formula  space group  system  functional  result  measured
PdSeO<sub>3</sub>  P2<sub>1</sub>/m  two-dimensional (2D) nanosheet, 1 ML  GLLB-SC  computed bandgap 2.2 eV  PdSeO3 (P21/m): optical gap 2.71 eV (nanostructure, 2 layers, UV-vis absorption)
intermetallic TiRe  -  (010) thin film, ~9 Å thick ({110} of the parent cubic lattice), outermost Ti replaced by Nb  PBE  average nearest-neighbor distance 2.648 Å; height difference Δz between the highest and lowest atoms 7.108 Å; nearest-neighbour separation between a substitutional atom and the host film 2.674 Å  -